First-principles data

In<sub>2</sub>ZnO<sub>4</sub> in Fd-3m, cubic, using the ZnGa<sub>2</sub>O<sub>4</sub> cell parameters | revPBE | theoretical band gap: 2.35 eV
Li<sub>3</sub>Sb in Fm-3m, cubic, strained +1.8% in shear between [001] and [110] | LDA (VWN) | hole mass (harmonic mean over directions): 0.274 m_e
RuMoTi<sub>2</sub> in P4/mmm, tetragonal | DFT (r2SCAN) | lowest optical phonon at the zone centre (negative if imaginary): 147.7 cm⁻¹
zinc blende BP in F-43m, cubic | GW (G0W0 from PBEsol) | theoretical band gap: 1.89 eV [lab value: band gap = 2.2 eV (powder, optical spectroscopy)]
BeCdSSe in P3m1, -2.4% biaxial strain in the (0001) plane | PET-OMat-S (machine-learned potential) | energy relative to the unstrained cell: 7.685 meV/atom | mean in-plane stress, positive in tension: -2.454 GPa
anatase-type ZrO<sub>2</sub> | DFT (PBEsol) | birefringence (extraordinary less ordinary index): -0.048 [lab value: ZrO2 (baddeleyite, P21/c): size of the birefringence = 0.07 (single crystal, at 589 nm)]
In2AlP2As in I-4m2 | DFT (LDA) | elastic constant C13: 57.94 GPa | elastic constant C33: 101.2 GPa | elastic constant C44: 45.96 GPa | Poisson's ratio (Hill average): 0.293 | Vickers hardness (empirical estimate): 5.344 GPa | longitudinal speed of sound in a polycrystal: 5.136 km/s
inverse perovskite BaLiF<sub>3</sub> | GW (G0W0 from PBE) | theoretical band gap: 9.88 eV [lab value: band gap = 9.8 eV]
hcp Al in P6<sub>3</sub>/mmc, hexagonal | PET-OMat-S (machine-learned potential) | volume: 16.5 Å³ per atom [lab value: Al (Fm-3m): volume = 16.60 Å³/atom (diffraction)]
cubic BAs in F-43m, cubic, (001) biaxial strain, ε = +1% | LDA (VWN) | mean electron mass: 0.30 electron masses
CdMg<sub>3</sub>Te<sub>4</sub> in Cm, monoclinic | PET-OMAD-S (machine-learned potential) | energy of formation: -0.71 eV per atom
rock-salt LiCl in Fm-3m | DFT (PBE) (remark: doubtful) | hole mass (harmonic mean over directions): 1.168 m_e
TaNbRu2 in P4/mmm | DFT (PBEsol) | resistivity times mean free path, ρλ (mean over directions): 7.551 10⁻¹⁶ Ω m² | resistivity times mean free path, ρλ (in the basal plane): 7.788 10⁻¹⁶ Ω m² | resistivity times mean free path, ρλ (along c): 7.118 10⁻¹⁶ Ω m² | Poisson's ratio (Hill average): 0.345 | longitudinal speed of sound in a polycrystal: 5.418 km/s | transverse speed of sound in a polycrystal: 2.638 km/s
TiTa<sub>3</sub>C<sub>4</sub> in P4/mmm, tetragonal | DFT (r2SCAN) | volume: 10.9 Å³ per atom
MoRu<sub>3</sub> in Pm-3m, cubic | CHGNet 0.3.0 (machine-learned potential) | shear modulus (Hill average): 34.91 GPa | Young's modulus (Hill average): 100.4 GPa | elastic constant C11: 285.8 GPa | elastic constant C12: 260.3 GPa | elastic constant C13: 259.4 GPa | elastic constant C33: 284.4 GPa
CdCu2S2 in I4/mmm | DFT (r2SCAN) (remark: doubtful) | density: 6.076 g/cm³